Computed values

Formula; Symmetry; System; experimental value; Functional; Remark; Result
Al₂Ga₂InN₅; Cm, No. 8; under uniaxial strain of +2.4% in the [001] direction; -; DFT-LDA; -; theoretical minimum direct band gap 1.561 eV
NbKSe₃; R3m, No. 160; -; -; DFT (PBEsol); doubtful: the cell is unstable against strain in DFT; "C11 66.31 GPa; C12 50.17 GPa; C13 31.86 GPa; C33 63.96 GPa; C44 -36.74 GPa"
cesium hexafluoroarsenate; R-3, No. 148; in the unit cell of RbAsF₆; -; PBE0@PBE; -; theoretical minimum direct band gap 9.433 eV
PdCoSi₂; P2₁, No. 4; -; -; DFT (PBE); -; formation energy -0.41 eV per atom
VSSe; P-6m2, No. 187; biaxially strained by -1% in the (0001) plane; -; PBE+D3(BJ); -; "a-axis length 3.184 Å; lattice parameter c 11.96 Å; calculated density 5.125 g/cm^3; mean nearest-neighbour distance 2.405 Å; minimum first-shell distance around S 2.354 Å; longest S bond length in the first coordination shell 2.354 Å"
AlRuMnTa; F-43m, No. 216; -1.5% biaxial strain in (001), no Poisson relaxation; -; DFT-LDA; -; "mean density of states in a window of roughly ±0.2 eV centred on E_F 0.899 states/eV per atom; average electron speed at the Fermi level 2.522 10⁵ m/s; spin polarization near E_F -41.62 %; largest atomic spin magnetic moment 0.597 μB; E(ε) − E(0) 11.49 meV/atom; mean in-plane stress σ_∥ (positive = tensile) -9.001 GPa"
cubic hafnium dioxide; -; -; HfO2 (phase not stated): band gap 5.68 eV (approximate value); DFT-LDA; -; theoretical E_g 3.78 eV
Fe₄AlLiSe₈; F-43m, No. 216; -; -; DFT (PBEsol); -; formation energy -0.41 eV per atom
MoV₃Ti₂N₆; P3m1, No. 156; at 15 gigapascals; -; vdW-DF-cx; -; cell volume per atom 8.7 Å³/atom
SnSrTe₃; P6₃/mmc, No. 194; -; -; DFT-LDA; -; mean density of states in a window of roughly ±0.2 eV centred on E_F 0.699 states/eV per atom
V2FeAu; P4/mmm; at 8 GPa; -; DFT (PBEsol); -; "mean density of states in a window of roughly ±0.2 eV centred on E_F 1.353 states/eV per atom; average electron speed at the Fermi level 2.533 10⁵ m/s; spin polarization near E_F 11.54 %; largest atomic spin magnetic moment 0.961 μB"
CrTiN₂; P3m1, No. 156; -; -; vdW-DF-cx; -; net magnetization 0.56 Bohr magnetons per atom
orthorhombic zinc germanium nitride; Pna2₁, No. 33; biaxially strained by +0.5% in the (001) plane; unstrained ZnGeN2 (Pna21): band gap 3.2 eV (powder, diffuse reflectance at room temperature); PBE0@PBE; -; theoretical minimum direct band gap 3.587 eV
LiKH₂O₂; Amm2, No. 38; -; -; DFT (PBE); -; formation energy -1.27 eV per atom
h-ScN; P63/mmc; -; -; DFT (PBEsol); -; "shear modulus (VRH average) 70.64 GPa; VRH Young's modulus 186.3 GPa; Poisson's ratio ν_H in the Hill approximation 0.319; polycrystalline longitudinal sound velocity 8.464 km/s; shear sound speed (polycrystalline) 4.364 km/s"
InB₂P₃; R3, No. 146; -; -; DFT (PBE); -; directional harmonic mean hole mass ⟨1/m_h*⟩⁻¹ 0.344 m₀
Hf₂Ba₂P₃F₃; P-6m2, No. 187; -; -; DFT-LDA; -; mean density of states in a window of roughly ±0.2 eV centred on E_F 0.293 states/eV per atom
Bi₇Pt₄Sb; R3, No. 146; biaxially strained by -1.6% in the (0001) plane; -; DFT (PBEsol); -; theoretical E_g 0.00 eV
NiCoMn₂Ge₂; P-6m2, No. 187; biaxially strained by -1.5% in the (0001) plane; -; DFT (PBEsol); -; net magnetization 0.87 Bohr magnetons per atom
ε-tantalum mononitride; P-62m, No. 189; biaxially strained by -2% in the (0001) plane; unstrained TaN (P-62m): volume 11.34 Å³/atom (diffraction); revTPSS; -; cell volume per atom 11.0 Å³/atom
TiSiC2; P63mc; -; -; DFT (PBE); -; theoretical minimum direct band gap 1.237 eV
Pt₂ZnCdF₁₂; P-1, No. 2; biaxially strained by -4.5% in the (001) plane; -; DFT (PBE); -; cell volume per atom 13.6 Å³/atom
hexagonal iron monostannide; -; -; ordered moment 1.5 μB (hexagonal, for Fe, neutron diffraction); PW91; not the ground state; "mean density of states in a window of roughly ±0.2 eV centred on E_F 0.813 states/eV per atom; spin polarization near E_F -16.77 %; largest atomic spin magnetic moment 1.967 μB"
ordered Ge₀.₅Si₂.₅N₄; Pm, No. 6; +1.6% biaxial strain in (001), no Poisson relaxation; -; DFT (PBEsol); -; theoretical minimum direct band gap 3.898 eV